First-principles data

| formula | symmetry | system | theory | remark | result | measured |
|---|---|---|---|---|---|---|
| Hf<sub>8</sub>C<sub>3</sub>N<sub>4</sub> | #12 | Si<sub>C</sub> (site 1 of 2), 1 in 6 | PET-MAD-S 1.6 (machine-learned potential) | - | substitution energy E<sub>sub</sub> 3.81 eV | - |
| Cd2SeTe | Pmc21 | As substituting for Se, 1 in 8 | r2SCAN meta-GGA | doubtful | net spin magnetisation per cell 0.257 μ_B; largest atomic spin magnetic moment 0.067 μ_B | - |
| barium metaniobate | #12 | - | DFT-LDA | - | calculated band gap E<sub>g</sub> 3.43 eV | BaNb2O6 (C2221): band gap 3.77 eV (powder, diffuse reflectance) |
| Y<sub>6</sub>C<sub>2</sub>N | #12 | - | PET-MAD-S 1.6 (machine-learned potential) | - | bulk modulus B 56 GPa | - |
| Ba<sub>4</sub>TeI<sub>4</sub> | #12 | - | r2SCAN meta-GGA | - | θ<sub>D</sub> from the mean sound velocity 122.4 K | - |
| ordered InP<sub>0.8</sub>Sb<sub>0.2</sub> | #8 | Sb<sub>i</sub><sup>×</sup>, 30-atom cell, from the pure elements | MACE-MPA-0 (machine-learned potential) | - | E<sub>f</sub> 2.69 eV | - |
| SrRuCuO<sub>5</sub> | #15 | V<sub>Sr</sub><sup>×</sup>, 32-atom cell | optPBE-vdW | - | electronic DOS in a window of about ±0.4 eV centered on the Fermi energy 0.604 states/eV per atom | - |
| (11-20) ordered PbSe<sub>0.5</sub>Te<sub>0.5</sub> surface | #160 | 8.7 Å film | SOGGA | - | E<sub>surf</sub> 0.34 J m⁻² | - |
| Mg<sub>3</sub>RhPt<sub>2</sub> | #164 | Zn<sub>Mg</sub> (next to 4 Pt and 4 Rh), 1 in 24 | r2SCAN+SOC | - | electronic DOS in a window of about ±0.4 eV centered on the Fermi energy 0.234 states/eV per atom | - |
| Hf3Ta2Se10 | C2/m | - | BEEF-vdW | doubtful: it includes the strain energy of another functional's geometry | E<sub>form</sub> -1.06 eV per atom | - |
| YGa<sub>6</sub> | #125 | - | r2SCAN meta-GGA | - | mean atomic volume 18.8 Å^3/atom | volume 19.07 Å³/atom (diffraction) |
| Mn2Co2Ni2Au2N | Fmmm | - | OFR2 | doubtful: it includes the strain energy of another functional's geometry | enthalpy of mixing ΔH<sub>mix</sub> from the I4/mmm end members Mn<sub>2</sub>Ni<sub>4</sub>Au<sub>2</sub>N and Mn<sub>2</sub>Co<sub>4</sub>Au<sub>2</sub>N 12.21 meV atom⁻¹ | - |
| (11-20) Zr<sub>3</sub>VIn<sub>2</sub>C<sub>2</sub> surface | #156 | 6.5 Å film | HSE06 hybrid DFT | - | electronic DOS in a window of about ±0.2 eV centered on the Fermi energy 0.450 states/eV per atom | - |
| (110) scandium monotelluride surface | #129 | 14.1 Å film | HSE06 hybrid DFT | - | calculated band gap E<sub>g</sub> 0.00 eV | - |
| L12 TiPt3 | Pm-3m | Na substituting for Pt, 1 in 24 | r2SCAN meta-GGA | - | electronic DOS in a window of about ±0.4 eV centered on the Fermi energy 0.751 states/eV per atom | - |
| BaMn3As3 | P63/m | (0001) surface, 4.1 Å film | r2SCAN meta-GGA | - | net magnetic moment μ 1.86 μB per atom | - |